* TaTcIrAl (P-43m): DFT-PBEsol cell volume per atom 14.7 Å3/atom
* C16H4F6N2S2 (P-1): HSE06+D3 cell volume per atom 12.2 Å3/atom; vs measured: volume = 11.86 Å³/atom (93 K, diffraction)
* CdS (cadmium monosulfide) (R3m), uniaxial strain ∥ [1-100]: +1.5%: DFT (r2SCAN) cell volume per atom 25.6 Å3/atom; vs measured: unstrained CdS (F-43m): volume = 24.81 Å³/atom (diffraction)
* hexagonal dilithium peroxide: DFT (r2SCAN) cell volume per atom 7.9 Å3/atom; vs measured: volume = 8.47 Å³/atom (diffraction)
* GeS2 (germanium disulphide) (P42/nmc): HSE06+D3 cell volume per atom 23.0 Å3/atom; vs measured: GeS2 (I-42d): volume = 22.88 Å³/atom (diffraction)
* S (elemental sulfur) (I4/mmm), pressure: 3 GPa: DFT (LDA) cell volume per atom 18.9 Å3/atom; vs measured: S (Fddd) at ambient pressure: volume = 25.32 Å³/atom (diffraction)
* Hg5ZnSe5Te (P3), (0001) in-plane biaxial strain of +1%: DFT (r2SCAN) cell volume per atom 29.7 Å3/atom
* V6GeGa (Pm-3), pressure: 6 GPa: DFT (r2SCAN) cell volume per atom 13.0 Å3/atom